{"compound": "ZrCuP2", "space_group": "P4/nmm", "method": "r²SCAN", "calculated density [g/cm^3]": 5.97, "formation energy ΔEcp relative to the most competing phases [meV per atom]": 41, "cohesive energy of the solid [eV per atom]": 4.94, "density of states at the Fermi energy [per eV per atom]": 0.34}
{"compound": "ZnGaSbTe", "space_group": "R3m", "method": "r2SCAN+rVV10", "B0 [GPa]": 53}
{"compound": "Sc5Sb3", "space_group": "Pnma", "method": "r2SCAN+rVV10", "formation energy from the elements [eV per atom]": -0.99, "measured": "formation enthalpy = -763.2 kJ/mol (powder, 298 K, high-temperature direct synthesis calorimetry)"}
{"compound": "CuTaO3", "space_group": "R-3c", "method": "HSE06 with spin-orbit coupling where it matters, at 300 K", "m*_DOS,e (HSE06) [m_0]": 1.95}
{"compound": "Cd31ReO16Te16", "space_group": "C2", "method": "r²SCAN", "formation energy from the elements [eV per atom]": -0.74}
{"compound": "CsTlO2", "space_group": "P63/mmc", "method": "r²SCAN", "B0 [GPa]": 80}
{"compound": "normal spinel magnesium aluminate", "method": "r²SCAN", "B0 [GPa]": 201, "measured": "bulk modulus = 196.9 GPa (spinel)"}
{"compound": "Ba4SnSiS8", "space_group": "Pmc21", "method": "r2SCAN+rVV10", "magnetization M [Bohr magnetons per atom]": 0.00}
{"compound": "Cd3Te2Se", "space_group": "Imm2", "system": "(010)-oriented surface", "method": "r2SCAN+rVV10", "specific surface energy [J m-2]": 0.37}
{"compound": "SrMg2As2", "space_group": "P-3m1", "method": "an optimally tuned hybrid with spin-orbit coupling", "computed E_gap [eV]": 2.18}
{"compound": "ScIn2", "space_group": "Cmmm", "system": "(131) surface", "method": "r²SCAN", "r2SCAN energy change on adsorption of H2O without dissociation [eV]": -0.86}
{"compound": "rock-salt sodium fluoride", "method": "r²SCAN", "formation energy from the elements [eV per atom]": -2.95, "measured": "formation enthalpy = -574 kJ/mol (298 K)"}
{"compound": "Ca5Si3", "space_group": "I4/mcm", "system": "(103)-oriented surface", "method": "r²SCAN", "specific surface energy [J m-2]": 0.92}
{"compound": "LiCaAs", "space_group": "Pnma", "method": "r²SCAN", "computed E_gap [eV]": 1.55}
{"compound": "Pb2Sb2Te5", "space_group": "P-3m1", "method": "the study of doping limits (r2SCAN+rVV10, against HSE06's band edges)", "p-type pinning level E_pin − E_VBM [eV]": -0.02, "n-type pinning energy below the CBM [eV]": 0.43}
{"compound": "La5Pb4", "space_group": "Pnma", "system": "(010) surface", "method": "r²SCAN", "specific surface energy [J m-2]": 0.79}
{"compound": "ordered Hg0.5Cd0.5Te0.5Se0.5", "space_group": "Cc", "method": "r2SCAN+rVV10", "formation energy from the elements [eV per atom]": -0.40}
{"compound": "Ca2Ni3Si2", "space_group": "Pmma", "system": "(001)-oriented surface", "method": "learned potential, on a structure that it relaxed and DFT didn't", "ΔE_H* (MLFF energy and relaxation, not DFT-relaxed) [eV]": -0.74}
{"compound": "InTe2Se", "space_group": "P21/m", "method": "r2SCAN+rVV10", "B0 [GPa]": 36}
{"compound": "Ga4GeSb2Te", "space_group": "I-42m", "system": "pH: 7", "method": "a Pourbaix diagram (r2SCAN+rVV10, with tabulated energies of ions and oxides)", "thermodynamic driving force for aqueous decomposition at pH 7 and a potential of 1.23 V [eV per atom]": 4.81, "mole fraction of constituent elements other than O and H leached or evolved as gas at 1.23 V, pH 7 [%]": 12, "volume of oxygen-bearing solid decomposition products relative to the original volume at 1.23 V and pH 7": 1.0}
{"compound": "Sr3Pd2Cu", "space_group": "Pnma", "system": "(201)-oriented surface", "method": "r²SCAN", "specific surface energy [J m-2]": 0.61}
{"compound": "aluminum arsenide", "system": "(110)-oriented surface", "method": "r²SCAN", "ionization potential [eV]": 5.62, "measured": "AlAs (F-43m): ionisation energy = 6 eV"}
{"compound": "chalcopyrite magnesium germanium arsenide", "system": "Rh_Ge defect", "method": "r2SCAN, against HSE06's band edges", "depth of the donor charge transition level from the CBM [eV]": 0.91, "acceptor level position above Ev [eV]": 1.00, "depth ΔE of the deepest defect level from the closer of Ec and Ev [eV]": 0.59}
{"compound": "Bi4As3S", "space_group": "Pm", "system": "(100) surface", "method": "r2SCAN+rVV10", "specific surface energy [J m-2]": 0.41}
{"compound": "Cs4SeCl2", "space_group": "I41/amd", "method": "DD-r2SCANH with spin-orbit coupling", "offset of the lowest direct gap above the band gap computed with DD-r²SCANH [eV]": 0.00}
{"compound": "Eu2Si", "space_group": "Pnma", "method": "HSEsol", "remark": "the magnetic order is undecided", "magnetization M [Bohr magnetons per atom]": 0.00}
{"compound": "Cs3TaO4", "space_group": "Pnma", "method": "r²SCAN", "calculated density [g/cm^3]": 5.34, "formation energy ΔEcp relative to the most competing phases [meV per atom]": -112, "cohesive energy of the solid [eV per atom]": 5.10}
{"compound": "double perovskite Ba2NiMoO6", "space_group": "Fm-3m", "method": "r2SCAN+U", "calculated density [g/cm^3]": 6.64, "formation energy ΔEcp relative to the most competing phases [meV per atom]": -23}
{"compound": "CuZr4S8", "space_group": "F-43m", "system": "(311)-oriented surface", "method": "r²SCAN", "specific surface energy [J m-2]": 0.67}
{"compound": "Ba2LaTaO6", "space_group": "C2/m", "method": "HSE", "ε∞": 4.08, "lowest Γ-point optical vibrational wavenumber [cm-1]": 60, "ω_max(Γ) with LO–TO splitting [cm-1]": 793}
{"compound": "IrSb3", "space_group": "Im-3", "method": "r2SCAN+rVV10", "calculated density [g/cm^3]": 9.23, "formation energy ΔEcp relative to the most competing phases [meV per atom]": -64, "cohesive energy of the solid [eV per atom]": 4.38, "measured": "density = 9.32 g/cm³ (300 K)"}
{"compound": "Cs2NiAs2", "space_group": "Cmcm", "method": "HSE", "computed E_gap [eV]": 1.53}